{"compound": "ZrRh₁₅Co₈S₃₂", "space_group": "Cm, #8", "method": "DFT (r2SCAN)", "volume [Å³/atom]": 17.1}
{"compound": "perovskite RhPrO₃", "method": "DFT (r2SCAN)", "volume [Å³/atom]": 12.3, "observed": "volume 12.13 Å³/atom (294 K, diffraction)"}
{"compound": "Li3NiMn3O8", "space_group": "P-1", "method": "r2SCAN+U", "volume [Å³/atom]": 9.4}
{"compound": "Ru₅Ta₃B₂", "space_group": "P4/mbm, #127", "method": "r2SCAN+rVV10", "volume [Å³/atom]": 13.1}
{"compound": "3C-silicon carbide", "method": "r2SCANh", "volume [Å³/atom]": 10.3, "observed": "volume 10.35 Å³/atom (diffraction)"}
{"compound": "Au₃Dy₃Sb₄", "space_group": "I-43d, #220", "method": "DFT (r2SCAN)", "volume [Å³/atom]": 24.1}
{"compound": "Th4Ge3N2", "space_group": "C2/m", "method": "DFT (r2SCAN)", "volume [Å³/atom]": 24.1}
{"compound": "Cd₈Mg₁₅BaTe₈Se₁₆", "space_group": "P1, #1", "method": "HSEsol", "volume [Å³/atom]": 29.0}